DFT results

formula, space group, case, experimental value, method, remark, result
NiTa, Cmcm, "(111) facet, nonmagnetic calculation", -, r²SCAN, -, WF 4.53 eV
DyZnAl, P63/mmc, -, -, r²SCAN, -, mass per unit volume 6.90 g/cc; energy above the lowest-energy combination of other phases 13 meV/atom; DOS at EF 0.61 per eV per atom
Al4MnRu5, P4/mmm, -, -, r²SCAN, -, V/N 13.3 Å³/atom
Hf2SbSc, I-4, (110) facet, -, r²SCAN, "on (110), O next to Hf and Sc, H to Hf", r2SCAN H2O* dissociation barrier 0.00 eV; ETS for H2O dissociation in r2SCAN -1.019 eV
Co4Al3Ge, Pmmm, -, -, r²SCAN, -, heat of formation -0.40 eV per atom
K2Pd3S4, Fddd, -, -, HSE, -, computed min. direct gap 2.30 eV; computed Eg^SOC 2.20 eV
N6Ta3Zr, P21/m, (20-1) facet, -, r²SCAN, -, surface formation energy 1.41 J/m²
AlNiSc, P-62m, "(10-11) facet, nonmagnetic calculation", -, r²SCAN, -, surface formation energy 1.77 J/m²
wolframite-type O4ScTa, P2/c, -, -, r²SCAN, -, self-trapped hole (STH) level above Ev 1.75 eV; hole self-trapping energy 0.593 eV
α-MoNa2O4, -, -, -, "G0W0 from r2SCAN, before the exciton", -, computed fundamental gap from G0W0 without electron–hole interaction 7.48 eV
CCl2N2Sr2, C2/m, -, volume 20.98 Å³/atom (diffraction), r2SCAN+rVV10, -, V/N 20.8 Å³/atom
Mg2SSe, R-3m, -, -, HSEsol, -, computed min. direct gap 3.73 eV; mass per unit volume 3.57 g/cc; energy above the lowest-energy combination of other phases 12 meV/atom
Al2CoHf, Cmcm, -, -, r²SCAN, -, mass per unit volume 7.96 g/cc; energy above the lowest-energy combination of other phases 22 meV/atom; E_coh 5.10 eV per atom; DOS at EF 0.45 per eV per atom
alpha-Cu3O8V2, -, -, -, r2SCAN+U+rVV10, -, maximum magnetic moment on an individual atom 0.72 μ_B; μ0M 0.00 T; E(lowest non-FM order) − E(FM) -5 meV per magnetic atom
stannite Cu2HgGeTe4, I-42m, (112) surface, -, r²SCAN, -, surface formation energy 0.36 J/m²
SmSI-type ClHfN, -, -, "band gap 3.5 eV (β, indirect, approximate)", HSE, -, computed band-gap energy 3.22 eV
CSc5, C2/m, -, -, r²SCAN, -, shear modulus μ 39 GPa; Young's modulus 99 GPa
alpha-NaFeO2-type BiKS2, -, -, "optical gap 1.55 eV (at room temperature, by diffuse reflectance, on a powder)", HSE, -, computed band-gap energy 2.12 eV
alpha-AlBaF5, -, -, -, r²SCAN, -, shear modulus μ 28 GPa; Young's modulus 70 GPa
La2O7Zr2, Fd-3m, (110) facet, -, r²SCAN, -, surface formation energy 1.34 J/m²
Bi2Ca2Se5, P-3m1, -, -, r2SCAN+rVV10, -, shear modulus μ 24 GPa; Young's modulus 60 GPa
B4Mo2Ti3W, Pm, -, -, r²SCAN, -, net magnetization 0.00 Bohr magnetons per atom
Ba2Sn3S8, C2/m, -, -, DD-r2SCANH with spin-orbit coupling, -, computed band-gap energy 2.37 eV
Co3Sc, Pm-3m, -, -, r²SCAN, -, maximum magnetic moment on an individual atom 1.52 μ_B; μ0M 0.86 T; absolute value of the spin polarization at EF 86 %; E(lowest non-FM order) − E(FM) 122 meV per magnetic atom
AcBiSe, I4/mmm, -, -, r2SCAN+rVV10, -, K0 61 GPa
O32SnZr15, P1, -, -, r²SCAN, -, heat of formation -3.61 eV per atom
GdIn5Pt2Sn2, I-4m2, -, -, r²SCAN, -, shear modulus μ 33 GPa; Young's modulus 87 GPa
Al36ClCo12, Cm, nonmagnetic calculation, -, r²SCAN, -, V/N 14.2 Å³/atom
CaGdAl4, F-43m, -, -, r²SCAN, -, maximum magnetic moment on an individual atom 7.35 μ_B; μ0M 0.00 T; absolute value of the spin polarization at EF 0.00 %; E(lowest non-FM order) − E(FM) -14 meV per magnetic atom
HfNTa, P-3m1, -, -, r²SCAN, -, computed band-gap energy 0.00 eV
γ-O2Te, P212121, -, -, r²SCAN, -, net magnetization 0.00 Bohr magnetons per atom
Ir3Zn5, Cmmm, -, -, r²SCAN, -, mass per unit volume 13.73 g/cc; E_coh 3.82 eV per atom; DOS at EF 0.35 per eV per atom